Computed values

With HSE06+D3(BJ), we obtain for the (110) surface of rock-salt SrTe (space group Fm-3m) (18.7 Å film) an electron affinity χ of 2.46 eV. Experiment gives SrTe (Fm-3m) an electron affinity of 2.4 eV (temperature dependence of conductivity and thermionic emission).
With DFT (PBE), we obtain for the (001) surface of Ni (space group Fm-3m) (15.6 Å film) a WF of 4.94 eV. In experiments on it, the work function is 5.22 eV ((001) face).
With DFT (PBEsol), we obtain for a N substitutional on O (N<sub>O</sub>) (site 1 of 4) in W<sub>2</sub>ReO<sub>9</sub> (space group Cmmm, no. 65) (sublattice concentration 1/18) a substitution energy E<sub>sub</sub> of 2.94 eV.
With SCAN, we obtain for a Ta substitutional on Zr (Ta<sub>Zr</sub>) in HfZr<sub>2</sub>Ti<sub>2</sub>N<sub>5</sub> (space group C2/m, no. 12) (x_Ta = 25%) a density of electronic states g(E) within roughly 0.4 eV on either side of the Fermi level of 0.392 states/eV per atom.
With SevenNet-0 (machine-learned potential), we obtain for a (11-20) slab of RbSrCO<sub>3</sub>F (space group P-6m2, no. 187) (7.9 Å thick film) a surface energy per unit area of 0.44 J/m^2.
Calculations on a (001) slab of InCl (indium(I) chloride) (space group Cmcm, no. 63) (15.8 Å thick film) with DFT (r2SCAN) yield an electron affinity χ of 3.26 eV.
Calculations on a neutral vacant O site (Va<sub>O</sub>) (site 4 of 7) in K<sub>3</sub>B<sub>2</sub>Ta<sub>2</sub>NbO<sub>12</sub> (space group Amm2, no. 38) (40-atom simulation cell, with respect to the elemental phases) with SCAN (remark: doubtful: it includes the strain energy of another functional's geometry) yield a formation enthalpy of 6.11 eV.
Calculations on TiSnS<sub>4</sub> (space group C2/m, no. 12) with DFT (PBE) yield a density of electronic states g(E) within roughly 0.4 eV on either side of the Fermi level of 0.210 states/eV per atom.
With PBEsol+D3(BJ), we obtain for a (11-20) slab of In<sub>2</sub>NP (space group P3m1, no. 156) (7.6 Å thick film) an electron affinity χ of 4.51 eV.
With DFT (PBEsol), we obtain for a sheet of WS2 an ionization potential (IP) of 5.74 eV.
With PET-OMAD-S (machine-learned potential), we obtain for a (100) slab of SrPd<sub>2</sub>As<sub>2</sub> (space group P4/nmm, no. 129) (4.4 Å thick film) a surface energy per unit area of 0.71 J/m^2.
Calculations on the (110) surface of MgLiBi (space group F-43m) (6.9 Å film) with PBE+D3(BJ) (remark: doubtful: it includes the strain energy of another functional's geometry) yield a surface energy per unit area of 0.70 J/m^2.
Calculations on a sheet of BiSbS3 (space group R3m) (2 layers) with hybrid DFT (HSE06) (remark: doubtful) yield an electron affinity χ of 5.04 eV.
Calculations on a (0001) slab of Fe<sub>3</sub>Sn (space group P6<sub>3</sub>/mmc, no. 194) (4.3 Å thick film) with DFT (PBE) yield a WF of 4.47 eV.
Calculations on a sheet of Sn4Se3S5 (space group Cm) (2 layers) with HSE06@PBE (remark: doubtful) yield an electron affinity χ of 5.17 eV.
With hybrid DFT (HSE06), we obtain for Li<sub>4</sub>Cl<sub>3</sub>Br (space group R-3m, no. 166) a computed band gap E<sub>g</sub> of 6.32 eV.
With DFT (PBEsol), we obtain for the (100) surface of ThCr2Si2-type BaPd2As2 (space group I4/mmm) (4.4 Å film) a surface energy per unit area of 0.71 J/m^2.
Calculations on a neutral vacant W site (Va<sub>W</sub>) (site 1 of 2) in MoW<sub>3</sub>S<sub>8</sub> (space group Imm2, no. 44) (periodic cell with 24 atoms) with vdW-DF-cx (remark: doubtful: the moment doesn't fit the electron count, so bands are partly filled on this k-mesh) yield a net magnetic moment of the simulation cell (spin only) of 1.719 μB and a maximum spin magnetic moment on a single atom of 0.292 μB.
With HSE06@PBE, we obtain for WMoS3Se (space group Pm) a computed band gap E<sub>g</sub> of 1.33 eV.
With Stillinger-Weber (force field), we obtain for Cd<sub>3</sub>ZnHgSeTe<sub>4</sub> (space group C222, no. 21) an incompressibility of 47 GPa.
With DFT (PBEsol), we obtain for a (100) slab of Hf<sub>5</sub>ZrN<sub>6</sub> (space group C2/m, no. 12) (9.7 Å thick film) a WF of 3.10 eV.
Calculations on a F substitutional on O (F<sub>O</sub>) (next to 4 Ge) in SnGeO<sub>2</sub> (space group P4/nmm, no. 129) (sublattice concentration 1/16) with DFT (r2SCAN) (remark: doubtful: it includes the strain energy of another functional's geometry) yield a substitution energy E<sub>sub</sub> of 0.60 eV.
Calculations on a Te substitutional on Se (Te<sub>Se</sub>) in a sheet of GeSe (germanium selenide) (sublattice concentration 1/18) with hybrid DFT (HSE06) yield an ionization potential (IP) of 4.84 eV.
Calculations on In<sub>2</sub>AlGa<sub>5</sub>N<sub>2</sub>As<sub>6</sub> (space group Cm, no. 8) with DFT (PBE) yield a mixing enthalpy with respect to Pmm2 InGa<sub>3</sub>NAs<sub>3</sub> and Pmm2 InAl<sub>3</sub>NAs<sub>3</sub> of -7.521 meV per atom.